First-principles data

DFT-PBEsol predicts that orthorhombic barium calcium gallium oxide (BaCaGa4O8) (space group Imm2) (+2% (001) biaxial strain) has a volume of 14.2 Å³ per atom. In experiments on unstrained BaCaGa4O8 (Imm2), the volume is 14.01 Å³/atom (293 K, diffraction).
DFT-PBEsol predicts that orthorhombic vanadium tungsten oxide (VWO5) (space group Pmc21) has a volume of 15.6 Å³ per atom.
SevenNet-0 (machine-learned potential) gives hexagonal hafnium tungsten nitride (HfWN2) (space group P-6m2) (4 GPa) a volume of 10.2 Å³ per atom.
DFT-r2SCAN gives hexagonal titanium molybdenum nitride (TiMoN2) (space group P-6m2) a volume of 9.8 Å³ per atom.
DFT-PBE predicts that alpha-sodium aluminum dioxide (-2.4% (0001) biaxial strain) has a volume of 9.4 Å³ per atom.
DFT-PBEsol gives orthorhombic Ni2GeSi (space group Pmc21) (-1.2% (001) biaxial strain) a volume of 12.4 Å³ per atom.
DFT-PBE gives rhombohedral AuAsO2 (space group R-3m) a volume of 14.9 Å³ per atom.
DFT-PBEsol gives Cd2Zn2S3Te (space group P3m1) a volume of 23.8 Å³ per atom.
DFT-r2SCAN predicts that A15 trivanadium silicide has a volume of 12.8 Å³ per atom. Measurements on V3Si (Pm-3n) find a volume of 13.30 Å³/atom (diffraction).
MACE-MPA-0 (machine-learned potential) gives orthorhombic hafnium titanium oxide (Hf3TiO8) (space group Amm2) a volume of 11.0 Å³ per atom.
EAM (force field) gives NiFe (space group Pm-3m) (at 2.5 GPa) a volume of 11.3 Å³ per atom. As measured, NiFe (P4/mmm) at ambient pressure has a volume of 11.49 Å³/atom (diffraction).
PET-OMAD-S (machine-learned potential) gives LiAgB2 (space group P-6m2) (at 6 GPa) a volume of 10.7 Å³ per atom.
PET-MAD-S 1.6 (machine-learned potential) predicts that monoclinic Hf5CN4 (space group C2/m) has a volume of 11.8 Å³ per atom.
DFT-r2SCAN predicts that rhombohedral CdHgSTe (space group R3m) has a volume of 30.5 Å³ per atom.
DFT-PBE predicts that beta-niobium subnitride (space group P-31m) has a volume of 13.6 Å³ per atom.
MACE-MPA-0 (machine-learned potential) predicts that orthorhombic NaZnHF2 (space group Pmmm) (5 GPa) has a volume of 10.8 Å³ per atom.